First-principles data

Measurements on undoped CaSe (NaCl type, Fm-3m) find a band gap of 3.85 eV (single crystal, 2 K, indirect, X conduction band to Γ valence band). Within PBE0@PBE, Pb substituting for Ca (Pb$_\text{Ca}$) in rock-salt calcium selenide [Fm$\bar{3}$m] (sublattice concentration 1/16) is found to have a calculated width of the largest electronic gap close to E$_{F}$ of 3.907 eV and a calculated electronic gap between occupied and empty levels of 3.907 eV. The (010) face of M'-type yttrium tantalate (16.3 Å thick film) was studied in DFT (PBE), where its VBM depth below vacuum equals 7.66 eV. Within DFT (r2SCAN), the (11$\bar{2}$0) face of NiFe [P$\bar{6}$m2] (6.2 Å thick film) (remark: doubtful: it includes the strain energy of another functional's geometry) is found to have a surface energy per unit area of 2.19 J m⁻². Within DFT (PBE), SrMg [Pm$\bar{3}$m] is found to have a volume per atom of 36.6 Å³/atom. Within MACE-MPA-0+D3(BJ) (machine-learned potential), La$_{2}$YLuO$_{6}$ [P3m1] is found to have a volume per atom of 14.6 Å³/atom. Within DFT (PBE), LuScSiGeO$_{7}$ [P1] is found to have a calculated E$_{g}$ of 4.66 eV. In experiments on SnSSe (alloy, P-3m1), the band gap is 1.59 eV (nanostructure, diffuse reflectance). Within GLLB-SC, a 2D form of SnSSe [P$\bar{3}$m1] (3-layer-thick film) is found to have a calculated E$_{g}$ of 1.69 eV. Within DFT (r2SCAN), the (100) face of cotunnite-type barium hydride (16.6 Å thick film) is found to have a separation of the film's two opposite outermost atomic planes of 15.83 Å and a separation of the closest pair of atoms of 2.543 Å. Within PET-OMat-S (machine-learned potential), Sn substituting for Bi (Sn$_\text{Bi}$) in BiVS$_{4}$ [P$\bar{6}$m2] (sublattice concentration 1/4) (remark: doubtful: it includes the strain energy of another functional's geometry) is found to have a substitution energy E$_{sub}$ of -0.82 eV. Within DFT (PBEsol), TiMo$_{3}$C$_{2}$N$_{2}$ [P$\bar{3}$m1] is found to have an E$_{form}$ of -0.55 eV per atom. Within PBE0, SnGeSi2O8 [Immm] (remark: doubtful: it includes the strain energy of another functional's geometry) is found to have a mixing energy relative to GeSiO$_{4}$ and SnSiO$_{4}$ in the Cmmm structure of 24.69 meV atom⁻¹. Within PET-OMat-S (machine-learned potential), CoNiAl2 [P4/mmm] is found to have a volume per atom of 11.8 Å³/atom. Within DFT (PBE), In2Al3Sb5 [P1] is found to have a unit-cell parameter a of 4.511 Å, a lattice parameter b of 4.512 Å and a lattice constant c of 18.62 Å. Within RPBE, Se substituting for S (Se$_\text{S}$) in manganese(II) sulfide [R$\bar{3}$m] (sublattice concentration 1/14) is found to have a M$_{tot}$ per cell of 0.000 Bohr magnetons and a max. atomic spin moment m$_{s}$ of 4.003 Bohr magnetons. S substituting for N (site 3 of 4) in alpha-Si3N4 [P31c] (1 in 16) was studied in DFT (LDA) (remark: doubtful: it includes the strain energy of another functional's geometry), where its substitution energy E$_{sub}$ equals 5.39 eV. Within PBE+D3(BJ), the (100) face of diindium pentatelluride [I4/m] (12.0 Å thick film) is found to have a VBM depth below vacuum of 5.08 eV. GeSc$_{2}$SeTe$_{3}$ [Imm2] was studied in DFT (PBE), where its E$_{form}$ equals -0.89 eV per atom. Within RPBE, the (11$\bar{2}$0) face of In$_{4}$AlAs$_{5}$ [R3m] (8.6 Å thick film) is found to have a VBM depth below vacuum of 4.83 eV. Within PET-MAD-S 1.6 (machine-learned potential), a neutral S vacancy (V$_\text{S}$) in Hf$_{2}$CS [R$\bar{3}$m] (28-atom host supercell, chemical potentials taken from the elemental phases) is found to have an E$_{f}$ of 4.11 eV. Within DFT (PBE), the (11-20) surface of TaNbC2 [P-6m2] (9.2 Å film) is found to have a work function φ of 4.03 eV. Experiment gives PbSe (Fm-3m) a volume of 28.45 Å³/atom (120 K, diffraction). clausthalite (lead(II) selenide) was studied in DFT (LDA), where its volume per atom equals 27.1 Å³/atom. Within DFT (r2SCAN), ScNi4N5 [P4/mmm] is found to have a net magnetic moment μ of 0.24 μB per atom. Within DFT (PBE), TaNbP2 [Pmm2] is found to have a calculated E$_{g}$ of 0.00 eV. Within DFT (PBE), the (11-20) surface of AlB2-type YB2 [P6/mmm] (6.5 Å film) (remark: doubtful: it includes the strain energy of another functional's geometry) is found to have a surface energy per unit area of 2.06 J m⁻². A (010) film of FeTe2 (about 9 Å thick, with Se for the outermost Te) was studied in DFT (PBEsol), where its net magnetic moment μ equals 0.26 μB per atom. Within DFT (PBE), InGaSb$_{2}$ [P3m1] is found to have a stiffness matrix element C44 of 18.29 GPa, a Hill-averaged Poisson ratio of 0.267, a Vickers hardness (empirical model) of 3.292 GPa, a longitudinal sound velocity v$_{l}$ (polycrystalline) of 3.581 km s⁻¹, a polycrystalline shear wave velocity of 2.020 km s⁻¹ and an elastic-constant Debye temperature T$_{D}$ of 208.0 K. Within DFT (PBEsol), Zn substituting for Al (next to 8 Al, 2 Nb and 2 Ta) in TaNbAl6 [C2/m] (1 in 18) is found to have a substitution energy E$_{sub}$ of 0.30 eV. Within MS2, Pb$_{3}$SnSeTe$_{3}$ [P4/mmm] is found to have a calculated electronic gap between occupied and empty levels of 0.088 eV. The (010) face of PdNiGeSi [Pmn2$_{1}$] (11.4 Å thick film) was studied in DFT (PBE), where its work function φ equals 4.70 eV. Pb substituting for Al (Pb$_\text{Al}$) in MgInAlO$_{4}$ [R3m] (sublattice concentration 1/4) was studied in rSCAN (remark: doubtful: it includes the strain energy of another functional's geometry), where its substitution energy E$_{sub}$ equals 7.44 eV. In experiments on TiCu (P4/nmm), the formation enthalpy is -22.2 kJ/mol (powder, calorimetry). B11 TiCu was studied in DFT (PBE) (remark: doubtful: it includes the strain energy of another functional's geometry), where its E$_{form}$ equals -0.13 eV per atom. A neutral O vacancy in TiO2 [P6222] (27-atom cell, O-rich) was studied in DFT (LDA), where its E$_{f}$ equals 6.50 eV.